Kr [Fm-3m, #225] (at 1.5 GPa) was studied in r2SCAN+D3(BJ) (remark: doubtful), where its hole mass (harmonic mean over directions) equals 1.423 m_e.
Within MS0, O<sub>2</sub>Si [P2<sub>1</sub>, #4] is found to have a mean electron mass of 0.56 m_e. When O2Si (amorphous) is measured, the electron mass is 0.5 m_e (film, tunnelling effective mass, thermally grown thin oxide, Fowler-Nordheim tunnelling).
Within optB86b-vdW, AlMo<sub>4</sub>Ti<sub>5</sub> [P4/mmm, #123] is found to have a density of states within about 0.2 eV of the Fermi level of 1.373 states/eV per atom.
Within AM05, BeCu3Te4 [P-43m] is found to have a density of states within about 0.2 eV of the Fermi level of 0.590 states/eV per atom.
Within DFT-r2SCAN, Ti2TaC [P63/mmc] (at 20 GPa) is found to have a density of states within about 0.2 eV of the Fermi level of 0.770 states/eV per atom.
Co<sub>2</sub>NiRu [Cm, #8] (+1.5% isotropic strain within the (010) plane) was studied in PET-OMat-S (machine-learned potential), where its energy relative to the unstrained cell equals 5.542 meV/atom and its mean in-plane stress, positive in tension equals 5.054 GPa.
Within MACE-MPA-0 (machine-learned potential), Hf2TaVSi4 [Pmm2] is found to have a volume of 16.0 Å³/atom.
Within PET-OMat-S (machine-learned potential), Cr<sub>2</sub>Se<sub>3</sub> [P-31c, #163] is found to have a volume of 20.6 Å³/atom. In the lab, Cr2Se3 (R-3) shows a volume of 19.49 Å³/atom (diffraction).
Within DFT-r2SCAN, Cu2In2SnSb [R3m] is found to have a volume of 21.7 Å³/atom.
tetragonal Pt<sub>2</sub>Si was studied in HSEsol, where its density of states within about 0.2 eV of the Fermi level equals 0.204 states/eV per atom and its mean Fermi velocity equals 12.70 10⁵ m/s.
GaInN<sub>4</sub>SnZn [Aem2, #39] (Cm configuration, 100% heteroatomic pairs) was studied in DFT (LDA) (remark: doubtful: it includes the strain energy of another functional's geometry), where its energy relative to the Pm order equals -42.25 meV/atom.
Within DFT-PBEsol, CoFe<sub>4</sub>Ge<sub>2</sub>Ir [P-4m2, #115] is found to have a computed band gap of 0.00 eV.